formula & symmetry & case & theory & remark & result & expt. \\
\hline
zinc-blende CdS & F-43m & -0.5% biaxial strain in the (001) plane & PBE & without LO-TO splitting & highest-frequency Γ mode without LO–TO splitting 221 cm⁻¹ & CdS (F-43m): highest zone-centre phonon 246 cm⁻¹ (film, 4.1 nm, 100 K, in situ resonant Raman) \\
CuAu-I ordered InGaAs$_{2}$ & - & - & AM05 & doubtful: the k-mesh, or the interpolation on it, may be too coarse & polycrystalline shear modulus in the Voigt-Reuss-Hill approximation 30.81 GPa; Hill Young's modulus E$_{H}$ 78.63 GPa; c$_{11}$ 100.2 GPa; c$_{12}$ 30.55 GPa; Poisson's ratio from the Hill-averaged bulk and shear moduli 0.276; hardness (Vickers, empirical estimate) 4.652 GPa & - \\
Al$_{3}$P$_{2}$As & Imm2 & - & LDA & - & density 2.885 g/cm^3; average nearest-neighbor distance 2.369 angstrom; cell parameter a 3.898 angstrom; b-axis lattice constant 11.69 angstrom; cell length c 5.505 angstrom; ⟨d⟩ from the Al site to its 4 NNs 2.386 angstrom & - \\
GaAlNP & P3m1 & +1.6% biaxial strain in the (0001) plane, other dimensions held & PBE & - & lowest Γ-point phonon frequency excluding acoustic modes (imaginary reported as negative) 77.53 cm⁻¹ & - \\
Sr3Co2Ga6 & Immm & - & PBE & - & average volume per atom 22.3 A^3/atom & - \\
CoNi$_{2}$ & Fm-3m & - & SevenNet-0 (machine-learned potential) & without LO-TO splitting & highest-frequency Γ mode without LO–TO splitting 246 cm⁻¹ & - \\
YPd$_{3}$Ge & P4mm & - & PBE & - & lowest Γ-point phonon frequency excluding acoustic modes (imaginary reported as negative) 50.60 cm⁻¹ & - \\
VSe$_{2}$ & P-3m1 & - & r2SCAN+rVV10 & not the ground state; doubtful & average volume per atom 20.6 A^3/atom & - \\
FeCoF$_{4}$ & Cmmm & - & PBE & - & average volume per atom 12.3 A^3/atom & - \\
tetragonal NbRu & - & -1% uniaxial strain along [110] & PBEsol & - & cell parameter a 3.022 angstrom; cell length c 3.377 angstrom; density 10.45 g/cm^3; average nearest-neighbor distance 2.711 angstrom; d$_{min}$(Ru–first shell) 2.711 angstrom; maximum distance from Ru to its first-shell neighbors 3.377 angstrom & unstrained NbRu (β' martensite, tetragonal, P4/mmm): a = 3.106 Å (intermediate-temperature phase) \\
W4SSe7 & P3m1 & +2% biaxial strain in the (0001) plane & HSE06@PBE & - & calculated band gap 1.05 eV & - \\
Ge$_{3}$Si$_{13}$ & Cm & +2% uniaxial strain along [100], other dimensions held & PBE & - & directional harmonic mean hole mass ⟨1/m$_{h}$*⟩⁻¹ 0.180 m_e; E(ε) − E(0) 4.673 meV per atom; σ (uniaxial, tension positive) 3.464 GPa & - \\
FeCoNi & P3m1 & +1.5% biaxial strain in the (0001) plane & PBE & - & strain perpendicular to the (0001) plane -0.999 % & - \\
MgSn$_{4}$S$_{3}$Se$_{2}$ & Cm & - & LDA & - & average volume per atom 23.5 A^3/atom & - \\
monoclinic SnRuSr$_{2}$O$_{6}$ & C2/m & - & PBE & - & cell parameter a 9.851 angstrom; b-axis lattice constant 5.684 angstrom; cell length c 5.771 angstrom; density 6.181 g/cm^3; average nearest-neighbor distance 2.120 angstrom; angle between the a and c axes of the conventional cell 125.3 ° & - \\
Ti$_{2}$GaAl & Pmm2 & +3% uniaxial strain along [100] & LDA & - & average volume per atom 15.2 A^3/atom & - \\
Li$_{2}$CuAs & Fm-3m & on the lattice of Li2NaAs & PW91 & without LO-TO splitting & highest-frequency Γ mode without LO–TO splitting 275 cm⁻¹ & - \\
Fe$_{2}$P & Pnma & - & vdW-DF-C09 & - & mean density of states in a window of roughly ±0.4 eV centred on E$_{F}$ 0.964 states/eV per atom; spin polarization P close to the Fermi level -4.08 %; largest local magnetic moment (spin contribution) 1.357 Bohr magnetons & Fe2P (P-62m): ordered moment 0.92 μB (single crystal, for Fe, 77 K, polarized neutron diffraction at liquid-nitrogen temperature) \\
ZnTe & F-43m & - & LDA & doubtful & static dielectric constant ε$_{0}$ 11.3 & static permittivity 10.1 (zincblende, single crystal, clamped) \\
VHI & P6$_{3}$/mmc & at 6 GPa & r2SCAN+rVV10 & - & total magnetic moment per atom 1.00 μB/atom & - \\
Pd$_{2}$Si & P6$_{3}$/mmc & - & PET-OMat-S (machine-learned potential) & - & lowest Γ-point phonon frequency excluding acoustic modes (imaginary reported as negative) -138.7 cm⁻¹ & - \\
NaLiTaNbO$_{6}$ & R3 & - & PBE & - & cell parameter a 5.389 angstrom; cell length c 13.94 angstrom; density 5.682 g/cm^3; average nearest-neighbor distance 1.983 angstrom; d$_{min}$(O–first shell) 1.902 angstrom; maximum distance from O to its first-shell neighbors 2.324 angstrom & - \\
InCuH$_{2}$O$_{2}$ & P-4m2 & - & LDA & - & mean density of states in a window of roughly ±0.2 eV centred on E$_{F}$ 0.118 states/eV per atom & - \\
LaLuO3 & P3m1 & - & PBE & doubtful & directional harmonic mean hole mass ⟨1/m$_{h}$*⟩⁻¹ 1.177 m_e & - \\
Li2GaPTe & P4/mmm & - & r²SCAN & - & enthalpy of formation -0.54 eV atom⁻¹ & - \\
tetragonal RuHfPb$_{2}$O$_{6}$ & P4/mmm & - & PBEsol & - & mean density of states in a window of roughly ±0.2 eV centred on E$_{F}$ 0.389 states/eV per atom; spin polarization P close to the Fermi level 2.52 %; largest local magnetic moment (spin contribution) 0.644 Bohr magnetons & - \\
HfZrSnSe$_{6}$ & - & two-dimensional crystal & r2SCAN+SOC & - & conduction band minimum below the vacuum level 5.71 eV & - \\
Al$_{4}$AsPO$_{3}$ & P-6m2 & - & MACE-MPA-0 (machine-learned potential) & without LO-TO splitting & highest-frequency Γ mode without LO–TO splitting 579 cm⁻¹ & - \\
Au$_{2}$Ag$_{3}$Pd$_{3}$ & P4mm & - & PET-MAD-S 1.6 (machine-learned potential) & - & enthalpy of formation -0.07 eV atom⁻¹ & - \\
NaLi7O4 & Cm & - & SevenNet-0 (machine-learned potential) & - & average volume per atom 9.2 A^3/atom & - \\
BaPbTi$_{2}$O$_{6}$ & Fm-3m & - & PBE & - & average volume per atom 12.7 A^3/atom & - \\
Cs$_{2}$AgCrCl$_{6}$ & P-3m1 & -1% uniaxial strain along [11-20] & PBE & - & average transverse strain 0.193 % & - \\